DFT results

Q: What does PBE+U give for tetragonal RbK2MnF5 [P4/mbm, tetragonal]?
A: The heat of formation is -2.87 eV per atom.

Q: What does PBEsol give for rhombohedral Cs2LiInCl6 [R-3m, rhombohedral] (-1.6% biaxial strain parallel to (0001))?
A: The hole conductivity effective mass (directional harmonic mean) is 1.482 mₑ, the energy difference ΔE with respect to the unstrained lattice is 2.135 meV atom⁻¹ and the mean in-plane normal stress in the tension-positive convention is -0.729 GPa.

Task: estimate the PBE result for monoclinic Na2AlInSi4O12 [C2, monoclinic] (+1.2% biaxial strain parallel to (001)).
Answer: d_max from Si to its first coordination shell 1.672 Å and out-of-plane strain ε⊥ for the (001) orientation -0.569 %

Task: estimate the PBE+D3(BJ) result for trigonal WTaS3Se [P3m1, trigonal].
Answer: ρ 7.982 g/cm^3, average nearest-neighbor distance ⟨dNN⟩ 2.457 Å, lattice parameter a 3.256 Å, length of lattice vector c 12.23 Å and ⟨dNN⟩ (Ta site, 6-fold coordination) 2.508 Å

Task: estimate the SevenNet-0 (machine-learned potential) result for orthorhombic Ni2InSb [Pmn2_1, orthorhombic] (under +3.6% shear between [001] and [010]).
Answer: energy difference ΔE with respect to the unstrained lattice 1.470 meV atom⁻¹ and τ 0.809 GPa

Task: estimate the GFN1-xTB (tight binding) result for monoclinic AlB3N3P [Cm, monoclinic].
Answer: Debye temperature derived from elastic moduli 782.3 K

Task: estimate the PBE result for orthorhombic Ti4O7Te [Pmm2, orthorhombic] (remark: doubtful: it includes the strain energy of another functional's geometry).
Answer: heat of formation -2.68 eV per atom

Q: What does PBEsol give for rutile NbO2?
A: The elastic constant C33 is 353.1 GPa, the elastic constant C44 is 92.31 GPa, the Poisson's ratio (Voigt–Reuss–Hill average) is 0.330, the longitudinal wave velocity of the polycrystalline aggregate is 8.040 km s⁻¹, the transverse wave speed cT in a polycrystalline solid is 4.049 km s⁻¹ and the Debye temperature derived from elastic moduli is 596.5 K.
In experiments on NbO2 (low-temperature phase (distorted rutile), I41/a), the Debye temperature is 596 K (from elastic constants). In experiments on NbO2 (tetragonal, I41/a), the Poisson's ratio is 0.319 (296 K, Hill average from single-crystal constants, ultrasonic pulse), the longitudinal speed of sound is 7.877 km/s (298 K, Hill average from single-crystal constants, ultrasonic pulse) and the transverse speed of sound is 4.069 km/s (298 K, Hill average from single-crystal constants, ultrasonic pulse).

Q: What does GW (G0W0@PBE) give for InAl2N3 [Immm]?
A: The theoretical E_gap is 3.62 eV.

Q: What does AM05 give for tetragonal Se3MoO12 [P4, tetragonal] (remark: doubtful: the gap is so narrow that the bands may be crossed or inverted)?
A: The theoretical min. direct gap is 0.223 eV.

Task: estimate the revTPSS result for monoclinic RuCo3Si8 [C2/m, monoclinic] (at a pressure of 6 GPa).
Answer: V/N 12.6 Å³/atom

Q: What does PBE give for monoclinic Al4AsPSb2 [Pm, monoclinic]?
A: The lattice parameter a is 5.889 Å, the b lattice parameter is 4.186 Å, the length of lattice vector c is 8.400 Å, the ρ is 3.667 g/cm^3, the average nearest-neighbor distance ⟨dNN⟩ is 2.490 Å and the β angle of the conventional unit cell is 90.02 degrees.

Task: estimate the WC result for tetragonal Fe3Pt2 [P4/mmm, tetragonal].
Answer: density of electronic states g(E) within roughly 0.2 eV on either side of the Fermi level 0.734 states/eV per atom, DOS spin polarization near EF -36.53 % and maximum local spin moment 2.988 μB

Q: What does TPSS give for orthorhombic Sr6SiGeO2 [Imm2, orthorhombic]?
A: The theoretical E_gap is 0.17 eV.

Q: What does PET-OMAD-S (machine-learned potential) give for hexagonal Mg4PCl5 [P-62m, hexagonal]?
A: The elastic constant C44 is 17.67 GPa, the Poisson's ratio (Voigt–Reuss–Hill average) is 0.357, the longitudinal wave velocity of the polycrystalline aggregate is 4.919 km s⁻¹, the transverse wave speed cT in a polycrystalline solid is 2.319 km s⁻¹ and the Debye temperature derived from elastic moduli is 268.9 K.

Task: estimate the SevenNet-0 (machine-learned potential) result for trigonal Co5PdNi4 [P3m1, trigonal] (-2.25% biaxial strain parallel to (0001)).
Answer: energy difference ΔE with respect to the unstrained lattice 14.45 meV atom⁻¹ and mean in-plane normal stress in the tension-positive convention -9.101 GPa

Q: What does PBE0 give for tetragonal MnO2 [P4_2nm, tetragonal] ([110] axis strained uniaxially by -0.5%)?
A: The theoretical E_gap is 3.06 eV.
Experiment gives unstrained MnO2 (P42/mnm) a band gap of 0.26 eV (powder).

Task: estimate the rev-vdW-DF2 result for hexagonal BAs [P6_3/mmc, hexagonal] (-3% biaxial strain parallel to (0001)).
Answer: V/N 17.1 Å³/atom
Measurements on unstrained BAs (F-43m) find a volume of 13.63 Å³/atom (diffraction).

Task: estimate the PBE result for cubic Ag2Te [F-43m, cubic].
Answer: V/N 24.4 Å³/atom
Measurements on Ag2Te (P21/c) find a volume of 22.58 Å³/atom (295 K, diffraction).

Q: What does PBE give for rhombohedral Ca2Hg3Si [R-3m, rhombohedral]?
A: The lattice parameter a is 5.904 Å, the length of lattice vector c is 14.57 Å, the ρ is 8.038 g/cm^3 and the average nearest-neighbor distance ⟨dNN⟩ is 3.118 Å.

Task: estimate the SevenNet-0 (machine-learned potential) result for orthorhombic Mn2NF2Cl [Pmmm, orthorhombic] (remark: not the ground state; without LO-TO splitting).
Answer: highest Γ-point phonon frequency 435 cm⁻¹

Task: estimate the PBEsol result for tetragonal Li2PdH4 [I4/mmm, tetragonal].
Answer: hole conductivity effective mass (directional harmonic mean) 1.102 mₑ

Q: What does WC give for orthorhombic YVO3 [Imma, orthorhombic]?
A: The magnetization M is 0.40 Bohr magnetons per atom.

Task: estimate the PBEsol result for Ru2Rh [Cmcm] (-0.8% uniaxial strain along [100]).
Answer: theoretical E_gap 0.00 eV